## monoclinic Cu2InAlS2Se2 (C2), As substituting for Se, 1 of 10 replaced
LDA results
remark: doubtful
total spin magnetic moment of the cell: 0.387 Bohr magnetons
max. atomic spin moment m_s: 0.085 Bohr magnetons

## cubic BaSnO3 (Pm-3m), Sc substituting for Ba, 25% Sc
MS2 results
theoretical maximum gap around the Fermi energy: 1.843 eV
theoretical energy separation between the highest filled and lowest empty states: 0.000 eV
experiment: undoped BaSnO3 (cubic perovskite, Pm-3m): band gap 2.99 eV (single crystal, 300 K, optical absorption)

## tetragonal La2MnZnN (P4/mmm), neutral La vacancy, 30-atom simulation cell, with respect to the elemental phases
OFR2 results
remark: doubtful: it includes the strain energy of another functional's geometry
energy of formation: 3.47 eV

## hexagonal Zn4Al3 (0001) (P63/m), thickness t = 4.6 Å
GGA-PBEsol results
E_vac − E_F: 4.29 eV

## orthorhombic Ca2RhIr3Sn4 (C222), Pb substituting for Sn (site 2 of 3), 1 of 12 replaced
HSE12s results
density of states within about 0.4 eV of the Fermi energy: 0.397 states/eV per atom

## tetragonal Li2MgGeTe4 (I-4), Br substituting for Te, 1 of 16 replaced
HSE results
substitution energy E_sub: -0.53 eV

## trigonal Co5Pt3Ni6 (P3m1), Cu substituting for Ni (site 6 of 6), 16.7% Cu substitution
HSEsol results
density of states within about 0.4 eV of the Fermi energy: 0.371 states/eV per atom
spin polarization near the Fermi level: -34.19 %
total spin magnetic moment of the cell: 15.17 Bohr magnetons
max. atomic spin moment m_s: 2.206 Bohr magnetons

## cubic Sc2CrH6 (111) (Fm-3m), thickness t = 15.0 Å
HISS results
theoretical VBM–CBM gap: 1.89 eV

## orthorhombic copper indium disulfide (010) (Pna21), thickness t = 15.5 Å
LDA results
conduction band minimum below the vacuum level: 4.86 eV
experiment: CuInS2 (chalcopyrite, I-42d): electron affinity 4.04 eV

## Hf2WTiO8 (Pm), Cl substituting for O (site 6 of 8), 1 in 16
LDA results
remark: doubtful
density of states within about 0.4 eV of the Fermi energy: 0.442 states/eV per atom
spin polarization near the Fermi level: 14.97 %
total spin magnetic moment of the cell: 1.537 Bohr magnetons

## triclinic NbSeSI2 (P-1)
LDA results
theoretical VBM–CBM gap: 1.25 eV

## tetragonal CdInAlSe4 (I-4), P substituting for Se, 1 of 20 replaced
PET-OMat-S (machine-learned potential) results
substitution energy E_sub: 1.78 eV

## orthorhombic CsHg2GaTe4 (I222)
PET-OMat-S (machine-learned potential) results
lowest optical-branch frequency at the BZ center (negative for an imaginary mode): 15.77 cm^-1

## Ta4SnC2P, (11-20) film, ca. 8 Å thick, in the ordered crystal's own setting
HSE results
theoretical VBM–CBM gap: 0.00 eV

## Mn5FeCo4 (P4/mmm)
PET-OMat-S (machine-learned potential) results
VRH shear modulus G: 96.20 GPa
Hill-averaged Young's modulus: 242.3 GPa
single-crystal elastic constant C11: 262.1 GPa
single-crystal elastic constant C12: 121.8 GPa
single-crystal elastic constant C13: 120.6 GPa
single-crystal elastic constant C33: 259.1 GPa

## ScB2C (Pmma), P substituting for C, 1 in 8
LDA results
density of states within about 0.4 eV of the Fermi energy: 0.244 states/eV per atom

## SrScAgSSe2 (Cmcm), (110) surface, 11.5 Å film
LDA results
conduction band minimum below the vacuum level: 3.85 eV

## tetragonal In2GaAlTe4 (I-42m)
HSE results
theoretical VBM–CBM gap: 0.25 eV

## orthorhombic Al2NP (110) (Pmc21), thickness t = 9.0 Å
HISS results
theoretical VBM–CBM gap: 3.05 eV

## BaMgGe (P213), (110) surface, 5.1 Å film
HSE results
valence band maximum below the vacuum level: 2.69 eV

## tetragonal Ir4Ni5 (110) (I4/mmm), thickness t = 11.0 Å
HSE results
density of states within about 0.2 eV of the Fermi energy: 1.008 states/eV per atom

## Sr3CoC3N3 (P63/m)
HSE results
hole effective mass (harmonic mean over directions): 3.431 m_e

## hexagonal Ti2PtPdIn2 (P-6m2), Zn substituting for In (next to 3 Pd, 2 Pt and 6 Ti), 1 of 12 replaced
r²SCAN results
density of states within about 0.4 eV of the Fermi energy: 0.665 states/eV per atom

## monoclinic MgHg2Te3 (010) (Cc), thickness t = 13.7 Å
MS-B86bl results
remark: doubtful: it includes the strain energy of another functional's geometry
E_surf: 0.16 J m⁻²